Computed values

| compound | symmetry | system | functional | remark | result | experiment |
|---|---|---|---|---|---|---|
| lanthanum iodide LaI₂ | - | 2D slab, +3.2% in-plane biaxial strain | PW91 | - | density of states within about 0.2 eV of the Fermi level 0.494 states/eV per atom; energy relative to the unstrained cell 21.50 meV/atom; mean in-plane stress, positive in tension 1.773 N/m | - |
| silver zinc iron fluoride Ag₂ZnFeF₇ | #46 | - | PBE+U | - | energy of formation -2.1 eV/atom | - |
| cadmium magnesium sulfide CdMg₄S₅ | #160 | - | PW91 | - | volume 24 Å³/atom | - |
| zinc tin lead oxide ZnSn₂PbO₄ | #107 | - | GGA-PBE | - | hole mass (harmonic mean over directions) 0.997 m_e | - |
| thallium bismuth iodide TlBiI₄ | #65 | - | r²SCAN | doubtful: it includes the strain energy of another functional's geometry | energy of formation -0.7 eV/atom | - |
| intermetallic ZrTi | #221 | - | PET-OMat-S (machine-learned potential) | without LO-TO splitting | top optical phonon 197 cm-1 | - |
| intermetallic MoCoAl₁₀ | #148 | - | EAM (force field) | doubtful: it relaxed to a cell whose proportions differ from the given one's by over 8% | elastic constant C44 21.53 GPa | - |
| hafnium telluride HfTe₂ | #164 | - | rev-vdW-DF2 | - | elastic constant C13 11.62 GPa; elastic constant C33 35.80 GPa; elastic constant C44 14.46 GPa; Poisson's ratio (Hill average) 0.208 | - |
| Sn2BiNbO6 | Pmm2 | - | rVV10 | - | volume 17 Å³/atom | - |
| cesium strontium chloride CsSrCl₃ | #63 | +1.5% isotropic strain within the (100) plane | SevenNet-l3i5+D3(BJ) (machine-learned potential) | - | volume 35 Å³/atom | - |
| Nb₂CSi | #59 | under 3 GPa | AM05 | - | volume 14 Å³/atom | - |
| tin lead silicide Sn₂PbSi | #156 | same cell size and shape as Sn₂GeSi | DFT-LDA | - | density of states within about 0.2 eV of the Fermi level 0.191 states/eV per atom; mean Fermi velocity 4.218 10⁵ m/s | - |
| Ti2CrPt | Fm-3m | - | GGA-PBEsol | - | density 10.05 g/cm³; mean distance to the nearest neighbour 2.640 Å; lattice constant a 6.096 Å; mean distance from the Cr site to its 8 nearest neighbours 2.640 Å | - |
| CdHgS2 | Cm | -1% uniaxial strain along [100] | GGA-PBEsol | doubtful: the gap is so narrow that the bands may be inverted | hole mass (harmonic mean over directions) 0.115 m_e | - |
| antifluorite Rb₂S | #225 | under 2 GPa | r²SCAN | - | volume 36 Å³/atom | Rb2S (Fm-3m) at ambient pressure: volume 37.31 Å³/atom (diffraction) |
| hafnium zirconium oxide HfZrO₄ | #7 | under 4 GPa | GLLB-SC | - | mean electron mass 1.45 m_e | - |